crystal	space group	system	method	remark	result	experimental value
CaInVF6	P312	-2.25% uniaxial strain along [0001], other dimensions held	PBEsol+DMFT	-	largest paramagnetic-state d-shell local moment at long times 1.965 μ_B; largest instantaneous d-electron local moment 2.081 μ_B	-
monoclinic V4Cr2N3	C2	-	DFT (PBEsol)	-	bulk modulus B 299 GPa	-
Y2NiCuC	P4/mmm	-	DFT (PBEsol)	-	calculated energy gap 0.00 eV	-
tetragonal ZrTe	P4/nmm	-	HSE06 hybrid DFT	-	average volume per atom 25.4 Å3/atom	ZrTe (P-6m2): volume = 23.68 Å³/atom (diffraction)
monoclinic AsSI	P2_1/m	on the lattice of AsSBr	r2SCAN+D3(BJ)	without LO-TO splitting	highest Γ-point phonon frequency 333 cm-1	-
Ba2Au2Zn	Immm	-	DFT-LDA	doubtful: it relaxed to a cell whose proportions differ from the given one's by over 8%	average volume per atom 27.2 Å3/atom	-
tetragonal SbTeO	I4/mmm	-	DFT (PBEsol)	-	E_f -0.59 eV/atom	-
alpha-cristobalite GeO2	P4_12_12	+0.75% uniaxial strain along [100]	r2SCAN meta-GGA	-	c-axis lattice parameter 7.102 Å; density 3.912 g/cc; average nearest-neighbour interatomic distance 1.744 Å; smallest first-neighbour distance of oxygen 1.744 Å; d_max from O to its first coordination shell 1.746 Å; mean transverse normal strain -0.081 %	unstrained GeO2 (amorphous): density = 3.65 g/cm³ (293 K); unstrained GeO2 (α-cristobalite type, P41212): a = 4.99, c = 7.06 Å
tetragonal Y6Co4NiPd	I4/mmm	-1.2% uniaxial strain along [100]	HISS	-	average volume per atom 20.8 Å3/atom	-
trigonal HgB2C8P8	P-3m1	-	HSE06+D3(BJ)	-	E_f 1.26 eV/atom	-
monoclinic SnPt3O8	C2/m	-	r2SCAN meta-GGA	-	longitudinal wave speed c_L in a polycrystal 5.767 km s⁻¹; isotropic aggregate V_S 3.033 km s⁻¹; Debye temperature (elastic) 451.8 K	-
orthorhombic Y2NiZnSi2	Pmm2	-	HSE06 hybrid DFT	without LO-TO splitting	highest Γ-point phonon frequency 360 cm-1	-
orthorhombic HfV2O	Cmmm	-	LAK	-	electronic density of states near the Fermi level (within about 0.2 eV) 0.635 states/eV per atom; ⟨v_F⟩ 3.110 10⁵ m/s; spin polarization ratio near the Fermi energy 17.21 %; maximum spin magnetic moment on a single atom 0.710 μ_B	-
rhombohedral HfSn3S6Se2	R-3m	-	LC-ωPBE+SOC	-	calculated minimum direct band gap 5.898 eV	-
Rb2ZnF6	Fm-3m	-	PET-MAD-S 1.6 (machine-learned potential)	-	bulk modulus B 19 GPa	-
orthorhombic Cs2PtI2Br2	Pmm2	-	DFT (PBEsol)	-	isotropic shear modulus μ (Hill approximation) 5.39 GPa; VRH-averaged elastic modulus E 13.47 GPa; VRH Poisson's ratio 0.249; longitudinal wave speed c_L in a polycrystal 1.858 km s⁻¹; isotropic aggregate V_S 1.074 km s⁻¹	-
tetragonal NaCsSeO4	I-4	-	HSE06 hybrid DFT	-	density 3.004 g/cc; average nearest-neighbour interatomic distance 1.942 Å; length of lattice vector a 6.189 Å; c-axis lattice parameter 8.625 Å; average Cs-site bond length (4 nearest neighbors) 3.106 Å	-
Zn2P2Se5S	P1	-	rVV10	-	E_f -0.30 eV/atom	-
monoclinic In5N2PSbAs	Cm	-	DFT (PBEsol)	-	lowest zone-centre optic mode frequency (negative when imaginary) 37.26 cm-1	-
HfGe2	Cmcm	+1% uniaxial strain along [001]	HSE03+SOC	-	electronic density of states near the Fermi level (within about 0.2 eV) 0.270 states/eV per atom	-
monoclinic BaMg4O5	C2/m	-	r2SCAN meta-GGA	-	E_f -2.73 eV/atom	-
monoclinic SrGa4O7	C2/c	+1.5% uniaxial strain along [010], other dimensions held	HSE06 hybrid DFT	-	calculated minimum direct band gap 4.282 eV	-
tetragonal KZn4P2As	P4/mmm	-	HSE06 hybrid DFT	-	average volume per atom 21.2 Å3/atom	-
Ti6BAs2	P-62m	-	DFT (PBEsol)	-	elastic stiffness c33 254.8 GPa; elastic stiffness c44 117.8 GPa; VRH Poisson's ratio 0.228; longitudinal wave speed c_L in a polycrystal 7.267 km s⁻¹; isotropic aggregate V_S 4.313 km s⁻¹; Debye temperature (elastic) 584.4 K	-